r²SCAN gives ScRuGa (Imma) an a-axis lattice constant of 5.208 Å, a length of lattice vector b of 5.486 Å, a c lattice constant of 6.868 Å, a calculated density of 7.303 g/cm³ and a ⟨d_NN⟩ of 2.646 Å.

r²SCAN predicts that Au5Sn (R32) has an a-axis lattice constant of 5.130 Å, a c lattice constant of 14.52 Å, a calculated density of 16.61 g/cm³, a ⟨d_NN⟩ of 2.930 Å, a smallest first-neighbour distance of gold of 2.918 Å and a distance from gold to the furthest atom in its first coordination sphere of 2.989 Å. Experiment gives it a = 5.092, c = 14.333 Å (diffraction) and a density of 16300 kg/m³ (ζ').